SnZnO2 in P4mm
functional: rev-vdW-DF2
density of states within about 0.4 eV of the Fermi level: 0.128 states/eV per atom

MoCoGe in Pnma, at 6 GPa
functional: r2SCAN
remark: doubtful: the average over energy may be far from the value at the Fermi level itself, and can even change the other way
density of states within about 0.4 eV of the Fermi level: 0.826 states/eV per atom

molybdenum sulfide Mo₅S₆ in P3̄1c, no. 163
functional: PBEsol
density of states within about 0.4 eV of the Fermi level: 0.642 states/eV per atom

CoSnF6 in I4/m, no spin
functional: PBEsol
density of states within about 0.4 eV of the Fermi level: 0.462 states/eV per atom
energy relative to the ferromagnetic start: 784.1 meV per Co atom

Ti-W-Al compound Ti₆W₅Al in Immm, no. 71, -3% uniaxial strain along [100]
functional: r2SCAN
density of states within about 0.4 eV of the Fermi level: 1.110 states/eV per atom
energy relative to the unstrained cell: 7.634 meV/atom
uniaxial stress, positive in tension: -3.812 GPa

Pd-Au-Sn compound Pd₉AuSn₂ in P4/mmm, no. 123
functional: PBEsol
density of states within about 0.4 eV of the Fermi level: 0.784 states/eV per atom
shear modulus (Hill average): 43.80 GPa
Young's modulus (Hill average): 121.8 GPa
elastic constant C11: 211.8 GPa
elastic constant C12: 172.9 GPa
elastic constant C13: 167.1 GPa

Hf-Cu-Pb compound HfCuPb in Pnma, no. 62, +2% biaxial strain in the (100) plane
functional: r2SCAN
density of states within about 0.4 eV of the Fermi level: 0.492 states/eV per atom
energy relative to the unstrained cell: 6.603 meV/atom
mean in-plane stress, positive in tension: 2.787 GPa

Zn-Pd-Sn-Pb compound Zn₄Pd₆SnPb in C2/m, no. 12
functional: r2SCAN
density of states within about 0.4 eV of the Fermi level: 0.368 states/eV per atom

Hf3Zr2Se7Te3 in P3m1
functional: r²SCAN+D3(BJ)
density of states within about 0.4 eV of the Fermi level: 0.180 states/eV per atom

nickel silicide Ni₅Si₂ in C2/c, no. 15, on the lattice of Pd5Si2
functional: optPBE-vdW
density of states within about 0.4 eV of the Fermi level: 0.883 states/eV per atom

lanthanum palladium platinum germanide LaPdPtGe₂ in C2, no. 5
functional: HSE03
density of states within about 0.4 eV of the Fermi level: 0.426 states/eV per atom

manganese ruthenium silicide MnRu₄Si₃ in I4/mmm, no. 139
functional: PBEsol
density of states within about 0.4 eV of the Fermi level: 0.403 states/eV per atom
shear modulus (Hill average): 126.9 GPa
Young's modulus (Hill average): 329.3 GPa
highest zone-centre vibration of the computed cell: 420.7 cm⁻¹
largest spin moment on one atom: 3.037 μB
Poisson's ratio (Hill average): 0.298

4Hb-TaS₂, +1.5% uniaxial strain along [1-100]
functional: rMGGAC
density of states within about 0.4 eV of the Fermi level: 0.513 states/eV per atom

Nb-Ru-Co-Al compound NbRu₅CoAl₅ in I4̄m2, no. 119, at 9 GPa
functional: HSE06
density of states within about 0.4 eV of the Fermi level: 0.315 states/eV per atom

NiPdIn2 in Pmm2, +1% biaxial strain in the (001) plane
functional: optB86b-vdW
density of states within about 0.4 eV of the Fermi level: 0.429 states/eV per atom

Sn3Ge7Si2 in Cm, +2% biaxial strain in the (010) plane, other dimensions held
functional: LDA
density of states within about 0.4 eV of the Fermi level: 0.161 states/eV per atom

CaCu2O3 in Pmmn, -3% uniaxial strain along [100]
functional: SG4
density of states within about 0.4 eV of the Fermi level: 0.293 states/eV per atom
energy relative to the unstrained cell: 5.331 meV/atom
uniaxial stress, positive in tension: -4.064 GPa

tantalum molybdenum nitride Ta₃MoN₂ in P3̄m1, no. 164, P-3m1 order with 12% unlike pairs
functional: HSE06
density of states within about 0.4 eV of the Fermi level: 0.423 states/eV per atom

Ta-Ni-Pt compound TaNiPt in C2/m, no. 12
functional: HSE06
remark: doubtful: the average over energy may be far from the value at the Fermi level itself, and can even change the other way
density of states within about 0.4 eV of the Fermi level: 0.291 states/eV per atom

Sr3Fe2O4Cl2 in I4/mmm
functional: LDA
density of states within about 0.4 eV of the Fermi level: 0.408 states/eV per atom
spin polarisation near the Fermi level: -71.96 %
largest spin moment on one atom: 2.846 μB
experiment: ordered moment 2.82 μB (for Fe)

Rh-Pd-In compound RhPdIn₂ in Fm3̄m, no. 225
functional: HSE06
remark: doubtful
density of states within about 0.4 eV of the Fermi level: 0.459 states/eV per atom

cobalt palladium selenide Co₂PdSe₄ in P1, no. 1, P1 order
functional: SOGGA
density of states within about 0.4 eV of the Fermi level: 0.746 states/eV per atom

La-Fe-Al compound LaFe₄Al₈ in I4/mmm, no. 139, at 5 GPa
functional: WC
density of states within about 0.4 eV of the Fermi level: 0.617 states/eV per atom
spin polarisation near the Fermi level: -29.60 %
largest spin moment on one atom: 1.450 μB

Zr-Pt-In compound ZrPt₂In in P4₂/mmc, no. 131
functional: MS1
density of states within about 0.4 eV of the Fermi level: 0.581 states/eV per atom